Calculations on B6N5P (space group P-62m, No. 189) with GFN1-xTB (tight binding) yield a stiffness matrix element C33 of 17.75 GPa and a stiffness matrix element C44 of 2.29 GPa.

With PBE, we obtain for the strontium zirconium titanium oxide Sr2ZrTiO6 (space group P4/mmm, No. 123) a stiffness matrix element C33 of 313.6 GPa and a stiffness matrix element C44 of 85.79 GPa.

With PBE+D3(BJ), we obtain for the hafnium sulfide HfS2 (space group P-3m1, No. 164) (on the lattice of HfSe2) a stiffness matrix element C33 of 9.13 GPa and a stiffness matrix element C44 of 5.22 GPa.

With rev-vdW-DF2, we obtain for WNbS2Se2 (space group P3m1, No. 156) a stiffness matrix element C33 of 57.11 GPa, a stiffness matrix element C44 of 12.69 GPa and a Poisson's ratio νH in the Hill approximation of 0.245.

With AM05, we obtain for S (space group P3221, No. 154) (remark: doubtful: it relaxed to a cell whose proportions differ from the given one's by over 8%) a stiffness matrix element C33 of 100.2 GPa, a stiffness matrix element C44 of 2.31 GPa and a Poisson's ratio νH in the Hill approximation of 0.230. Experiment gives S (amorphous, glassy) a Poisson's ratio of 0.379 (273 K).

Calculations on wurtzite AgBr (space group P63mc, No. 186) with GFN1-xTB (tight binding) yield a stiffness matrix element C33 of 50.76 GPa, a stiffness matrix element C44 of 4.96 GPa, a Poisson's ratio νH in the Hill approximation of 0.427, a longitudinal sound speed in the polycrystalline material of 3.020 km/s, a vt (polycrystal) of 1.076 km/s and a Debye temperature ΘD from the average sound velocity of 115.1 K. Experiment gives AgBr (Fm-3m) a longitudinal speed of sound of 3.06 km/s (low temperature, LA phonon velocity near zone centre) and a Debye temperature of 140 K (calorimetric, fit at T near theta/2). Experiment gives AgBr (rock salt, Fm-3m) a Poisson's ratio of 0.398 (298 K, Hill average of single-crystal constants, ultrasonic pulse).

With PBEsol, we obtain for GaAlP2 (space group R3m) a stiffness matrix element C33 of 170.1 GPa, a stiffness matrix element C44 of 43.16 GPa, a Poisson's ratio νH in the Hill approximation of 0.260, an empirically estimated Vickers hardness of 7.401 GPa, a longitudinal sound speed in the polycrystalline material of 6.828 km/s and a vt (polycrystal) of 3.887 km/s.

With PBEsol, we obtain for CuPt-ordered GaAlAs2 a stiffness matrix element C33 of 143.7 GPa and a stiffness matrix element C44 of 32.82 GPa.

With r²SCAN, we obtain for the cadmium sulfide CdS (space group P63mc, No. 186) (on the lattice of CdSe) a stiffness matrix element C33 of 64.35 GPa, a stiffness matrix element C44 of 17.11 GPa, a Poisson's ratio νH in the Hill approximation of 0.252, a longitudinal sound speed in the polycrystalline material of 3.732 km/s, a vt (polycrystal) of 2.148 km/s and a Debye temperature ΘD from the average sound velocity of 231.5 K. Experimentally, unstrained CdS (P63mc) has a Poisson's ratio of 0.364 (isotropic average of measured elastic constants) and a longitudinal speed of sound of 4.5 km/s (300 K). Experimentally, unstrained CdS (hexagonal, P63mc) has a C33 of 93.6 GPa (single crystal, constant electric field). Experimentally, unstrained CdS (wurtzite, P63mc) has a C44 of 15.04 GPa, a transverse speed of sound of 1.84 km/s and a Debye temperature of 215 K (calorimetric, low-temperature limit).

With PBE, we obtain for delafossite CuInO2 a stiffness matrix element C33 of 303.0 GPa and a stiffness matrix element C44 of 18.23 GPa.

With PBEsol, we obtain for YHF2 (space group P4/mmm, No. 123) a stiffness matrix element C33 of 96.49 GPa, a stiffness matrix element C44 of 7.56 GPa and a Poisson's ratio νH in the Hill approximation of 0.313.

With LDA, we obtain for intermetallic TiTaCo6 (space group P4/mmm, No. 123) a stiffness matrix element C33 of 395.7 GPa, a stiffness matrix element C44 of 187.1 GPa, a Poisson's ratio νH in the Hill approximation of 0.283, a longitudinal sound speed in the polycrystalline material of 6.475 km/s, a vt (polycrystal) of 3.562 km/s and a Debye temperature ΘD from the average sound velocity of 532.2 K.

Calculations on Janus SnSSe with vdW-DF-cx yield a stiffness matrix element C33 of 32.15 GPa and a stiffness matrix element C44 of 12.37 GPa.

With PBEsol, we obtain for the potassium carbide KC (space group I41/acd, No. 142) a stiffness matrix element C33 of 37.45 GPa, a stiffness matrix element C44 of 6.73 GPa, a Poisson's ratio νH in the Hill approximation of 0.318, a longitudinal sound speed in the polycrystalline material of 4.417 km/s, a vt (polycrystal) of 2.283 km/s and a Debye temperature ΘD from the average sound velocity of 258.0 K.

With PBE+D3(BJ), we obtain for MgI2 (space group R-3m) a stiffness matrix element C33 of 22.10 GPa, a stiffness matrix element C44 of 5.53 GPa and a Poisson's ratio νH in the Hill approximation of 0.252.

Calculations on the gallium aluminum antimonide GaAl2Sb3 (space group I-4m2, No. 119) with PBEsol yield a stiffness matrix element C33 of 80.59 GPa and a stiffness matrix element C44 of 37.41 GPa.

Calculations on ZrSSe (space group P3m1, No. 156) with PBE+D3(BJ) yield a stiffness matrix element C33 of 47.47 GPa and a stiffness matrix element C44 of 13.30 GPa.

With PBE, we obtain for Pb7S4Se3 (space group R-3m, No. 166) a stiffness matrix element C33 of 76.73 GPa, a stiffness matrix element C44 of 42.65 GPa, a Poisson's ratio νH in the Hill approximation of 0.252, a longitudinal sound speed in the polycrystalline material of 3.448 km/s, a vt (polycrystal) of 1.986 km/s and a Debye temperature ΘD from the average sound velocity of 215.5 K.

Calculations on Al2PAs (space group R3m) with PBEsol yield a stiffness matrix element C33 of 153.4 GPa, a stiffness matrix element C44 of 37.42 GPa, a Poisson's ratio νH in the Hill approximation of 0.273, an empirically estimated Vickers hardness of 6.417 GPa, a longitudinal sound speed in the polycrystalline material of 6.660 km/s and a vt (polycrystal) of 3.724 km/s.

Calculations on 3R-WS2 with vdW-DF-cx yield a stiffness matrix element C33 of 53.08 GPa, a stiffness matrix element C44 of 20.99 GPa and a Poisson's ratio νH in the Hill approximation of 0.203.

With PBEsol, we obtain for wurtzite ZnS (space group P63mc, No. 186) a stiffness matrix element C33 of 139.1 GPa, a stiffness matrix element C44 of 28.71 GPa, a Poisson's ratio νH in the Hill approximation of 0.304, a longitudinal sound speed in the polycrystalline material of 5.298 km/s, a vt (polycrystal) of 2.811 km/s and a Debye temperature ΘD from the average sound velocity of 346.1 K. Experiment gives it a C33 of 140.8 GPa, a C44 of 29 GPa (single crystal, ultrasonic) and a Poisson's ratio of 0.31 (single crystal). Experiment gives ZnS (F-43m) a transverse speed of sound of 2.78 km/s (from the shear modulus and density). Experiment gives ZnS (phase not stated) a longitudinal speed of sound of 5.47 km/s and a Debye temperature of 315 K (calorimetric, limit T to 0 K).

Calculations on the thorium palladium germanide ThPd2Ge2 (space group I4/mmm, No. 139) with PBEsol yield a stiffness matrix element C33 of 210.4 GPa, a stiffness matrix element C44 of 63.68 GPa, a Poisson's ratio νH in the Hill approximation of 0.343, a longitudinal sound speed in the polycrystalline material of 4.477 km/s, a vt (polycrystal) of 2.189 km/s and a Debye temperature ΘD from the average sound velocity of 276.9 K.

With PBEsol, we obtain for Li4CaCdSi2 (space group R-3m) a stiffness matrix element C33 of 82.35 GPa, a stiffness matrix element C44 of 10.77 GPa, a Poisson's ratio νH in the Hill approximation of 0.324, a longitudinal sound speed in the polycrystalline material of 4.791 km/s, a vt (polycrystal) of 2.445 km/s and a Debye temperature ΘD from the average sound velocity of 319.5 K.

With PBE+D3(BJ), we obtain for CdGeBr6 (space group R3) a stiffness matrix element C33 of 19.77 GPa, a stiffness matrix element C44 of 4.53 GPa and a Poisson's ratio νH in the Hill approximation of 0.283.